Experimentally, WMoS4 (alloy, P63/mmc) has an optical gap of 1.87 eV (1 layer, reflectance contrast at room temperature). PBE0@PBE gives a two-dimensional crystal of WMoS₄ (Pmma, orthorhombic) (1L) a calculated electronic band gap of 3.07 eV.
GGA-PBEsol gives a neutral Si-on-Pd antisite in MnP-type PdSi (Pnma) (32-atom cell, Si-rich) an energy of formation of 1.55 eV.
LDA gives CrPI (R3m, rhombohedral) a D(E) averaged from about 0.2 eV below to about 0.2 eV above E_F of 0.624 states/eV per atom, a mean Fermi speed of 2.410 10⁵ m/s, a spin polarization near E_F of 92.12 % and a largest local spin magnetic moment μ_spin of 2.549 μ_B.
LDA gives NbMoCr₂Al₂C₂ (P3m1, trigonal) (remark: doubtful: the average over energy may be far from the value at the Fermi level itself, and can even change the other way) a D(E) averaged from about 0.4 eV below to about 0.4 eV above E_F of 0.667 states/eV per atom.